Experimentally, Mg0.25Zn0.75S (alloy, P63mc) has a band gap of 3.95 eV (film, 300 K, optical transmission). With DFT (PBEsol), we obtain for ordered Mg₀.₂₅Zn₀.₇₅S (P3m1, trigonal) (biaxially strained by +3% in the (0001) plane) a calculated E_gap of 2.04 eV.

Calculations on lutetium bismuth aluminum oxide (LuBiAl₂O₆) (Fm-3m, cubic) with PBE+D3(BJ) yield a calculated E_gap of 2.50 eV.

Calculations on half-Heusler HfNiSi (at a pressure of 16 GPa) with HSE06 hybrid DFT yield a calculated E_gap of 1.02 eV.

Calculations on ordered Na₀.₇₅Li₀.₂₅S (P-3m1, trigonal) with HSE06@PBE yield a calculated E_gap of 2.38 eV.